Calculated properties

Cu in Fm-3m by GGA-PBE -> incompressibility 139 GPa [experiment: bulk modulus = 139 GPa (99.90% pure)]
Ga3N2Sb in P3m1 by SevenNet-0 (machine-learned potential) (remark: doubtful: the cell is unstable against strain in DFT) -> incompressibility 55 GPa
spinel MgRh2O4 in Fd-3m by GGA-PBE -> incompressibility 165 GPa
cubic BaMoO3 by GGA-PBE -> incompressibility 177 GPa
TlPb in R-3m by PET-OMat-S (machine-learned potential) -> incompressibility 32 GPa
ordered Ga0.5Al0.5P in R3m by GGA-PBEsol -> incompressibility 86 GPa
LiTlF4 in R-3m by SevenNet-0 (machine-learned potential) -> incompressibility 59 GPa
ordered Ta0.5Nb0.5C in P3m1 by GGA-PBE -> incompressibility 245 GPa
YSc2N3 in P-3m1 by PET-MAD-S 1.6 (machine-learned potential) -> incompressibility 171 GPa
Cs4AlVP4 in I222 by SevenNet-0 (machine-learned potential) -> incompressibility 20 GPa
TiBiFe2O6 in R3 by SevenNet-l3i5 (machine-learned potential) -> incompressibility 131 GPa
SrMn2O4 in C2/c by MACE-MPA-0 (machine-learned potential) -> incompressibility 84 GPa
AsB3O6 in C2 by SevenNet-l3i5 (machine-learned potential) -> incompressibility 52 GPa
In4PAs2Sb in Pm by PET-MAD-S 1.6 (machine-learned potential) -> incompressibility 54 GPa
Zr5CN4 in R-3m by PET-OMat-S (machine-learned potential) -> incompressibility 232 GPa
platinum ditelluride (PtTe2) in Pa-3 by PET-OMat-S (machine-learned potential) -> incompressibility 86 GPa
palladium (Pd) in Fm-3m by rVV10 -> incompressibility 162 GPa [experiment: bulk modulus = 195.4 GPa (0 K, low-temperature limit)]
Mg2MoN2F in P-6m2 by PET-MAD-S 1.6 (machine-learned potential) -> incompressibility 165 GPa
HfV3O8 in Immm by PET-OMat-S (machine-learned potential) -> incompressibility 217 GPa
Ag2Co3 in R-3m by EAM (force field) -> incompressibility 146 GPa
TlScS2 in P63/mmc by GGA-PBEsol -> incompressibility 57 GPa
NbMoS4 in Cm by rVV10 -> incompressibility 55 GPa
CuAlC2O6 in R-3 by GGA-PBEsol -> incompressibility 110 GPa
ScGaAl2O6 in R32, R32 order with 75% unlike pairs by SevenNet-l3i5 (machine-learned potential) -> incompressibility 208 GPa